Simulation summary

crystal	space group	case	theory	remark	result	expt.
rutile hafnium oxide	-	Al substituting for Hf, Δμ at the growth limit of lowest defect ΔH_f	r²SCAN with HSE06 band edges	-	formation energy at the VBM for charge state 0 2.36 eV; formation energy at the VBM for charge state -1 3.31 eV	-
orthorhombic Y10IrSb5 (yttrium iridium antimonide)	#26	193Ir Mössbauer resonance	r²SCAN+rVV10	-	Mössbauer quadrupole splitting of iridium 1.29 mm/s; Ir-site V_zz 7.30 ×10²¹ V/m²; Ir quadrupolar asymmetry parameter η_Q 0.97	-
Si0.4375Ge0.5625/Si0.875Sn0.125 on Ge(001)	-	-	HSE06 + spin-orbit coupling	the electron barrier from the first layer into the second missed its lab check	conduction band discontinuity ΔE_c (positive if higher in Si0.875Sn0.125) -0.189 eV; valence band discontinuity ΔE_v (positive if higher in Si0.4375Ge0.5625) 0.219 eV; calculated band gap of Si0.875Sn0.125 0.733 eV	-
Mg3BN3	P4/mmm	Mn on Mg's site, site 1a at 0 0 0, in the growth that favours it most	r²SCAN with HSE06 band edges	further charges may be stable	formation energy at the VBM for charge state +1 -1.14 eV	-
tetragonal intermetallic CoPdCu	#129	-	r²SCAN + spin-orbit coupling	-	anisotropy constant K 0.92 MJ/m³; magnetocrystalline energy 0.22 meV per magnetic atom; magnetic anisotropy field H_K 3.5 T; κ (magnetic hardness) 1.63; upper bound on (BH)_max 86 kJ/m³	-
hexagonal Eu5Zr3S12 (europium zirconium sulfide)	#189	-	r2SCAN	-	average Bader volume of Eu 18.6 Å^3; average Bader volume of Zr 12.5 Å^3; average Bader volume of S 27.8 Å^3	-
β-vanadyl phosphate	#62	-	r2SCAN	-	effective mass of the hole polaron 8.8 mₑ	-
cubic intermetallic MnRh	#221	-	r²SCAN + spin-orbit coupling	-	anisotropy constant K 0.61 MJ/m³; magnetocrystalline energy 0.11 meV per magnetic atom	-
monoclinic OsSbTe	#14	189Os Mössbauer resonance	r2SCAN	-	Os Mössbauer quadrupole coupling constant e²qQ -9.64 mm/s; Os-site V_zz -13.5 ×10²¹ V/m²; Os quadrupolar asymmetry parameter η_Q 0.47	-
cubic TiW(100) [bcc (100)] on a monoclinic B4C(010) substrate	-	-	r²SCAN+rVV10 with HSE06 band edges	this method failed a lab check: a barrier's change between two metals on one substrate	Schottky barrier height for electrons 2.47 eV; Schottky barrier height for holes 1.32 eV	-
kyawthuite (bismuth antimonate)	-	-	revTPSS	-	cell volume per atom 13.1 Å³ per atom	volume = 12.86 Å³/atom (293 K, diffraction)
tetragonal intermetallic TiIrPdGa	#119	-	r2SCAN	-	Ir-site V_zz -8.04 ×10²¹ V/m²; Ir quadrupolar asymmetry parameter η_Q 0.00	-
orthorhombic intermetallic VFeRuIr	#47	-	r2SCAN	-	Ir quadrupolar coupling constant C_Q (absolute value) 315 MHz; max. NQR freq. (Ir) 160 MHz	-
rhombohedral K4Ce3InSe8 (potassium cerium indium selenide)	#166	-	r²SCAN+rVV10	-	Ce 4f electron count per atom (filled states) 1.2; band center ε_4f − E_F of occupied Ce states -0.29 eV	-
Ca2IrPt3Al4	P-4m2	-	r2SCAN	-	Ir-site V_zz 18.1 ×10²¹ V/m²; Ir quadrupolar asymmetry parameter η_Q 0.00	-
monoclinic BaGa2Ge2O8	#14	F substituting for O, 4e site, x = 0.43, y = 0.19, z = 0.57, in the growth limit that most favours the defect	r²SCAN with HSE06 band edges	-	midgap formation energy 0.48 eV	-
In0.6875Ga0.3125As0.875Sb0.125/AlxGa1−xSb (x = 0.25) interface, (001) orientation, at the in-plane lattice constant of InAs	-	-	HSE06 + spin-orbit coupling	-	valence band discontinuity ΔE_v (positive if higher in In0.6875Ga0.3125As0.875Sb0.125) -0.318 eV; calculated band gap of In0.6875Ga0.3125As0.875Sb0.125 0.161 eV	-
orthorhombic intermetallic La2PtAg3	#25	-	r2SCAN	-	Pt-site V_zz 27.3 ×10²¹ V/m²; Pt quadrupolar asymmetry parameter η_Q 0.62	-
tetragonal intermetallic Mn3FePd12	#123	-	r²SCAN + spin-orbit coupling	-	Fe orbital moment for magnetization along the a axis 0.059 Bohr magnetons	-
amorphous AlN	-	Ir on Al's site, mean over sites	HSE06	this method missed its lab check in oxides; a learned potential made the glass	vertical charge transition level above the VBM, charge -2 to -1 1.50 eV; vertical charge transition level below the CBM, charge -2 to -1 2.04 eV	-
rhombohedral intermetallic Y2Ir3Cu	#166	193Ir Mössbauer resonance	r2SCAN	-	Mössbauer quadrupole splitting of iridium -3.97 mm/s; Ir-site V_zz -23.8 ×10²¹ V/m²; Ir quadrupolar asymmetry parameter η_Q 0.71	-
monoclinic Li4SnOsO6 (lithium tin osmium oxide)	#5	-	r²SCAN shifted to the HSE06 gap	-	refractive index at 589 nm for light polarized along a 1.75; index of refraction at 589 nm for light polarized perpendicular to the ab-plane 1.89; RI at 589 nm (along b) 2.68	-
RbInSnAs2	C2/m	-	r²SCAN+rVV10 shifted to the HSE06 gap	-	energy at which direct absorption first reaches 10 per micrometre 1.04 eV	-
quartz-type germanium dioxide	-	complex formed by F substituting for O and P substituting for Ge	PBE0	F_O–P_Ge(0) has rearranged away from the named sites	association energy for F_O^{-1} + P_Ge^{+1} → (F_O-P_Ge)^{0} (positive means attraction) 0.52 eV	-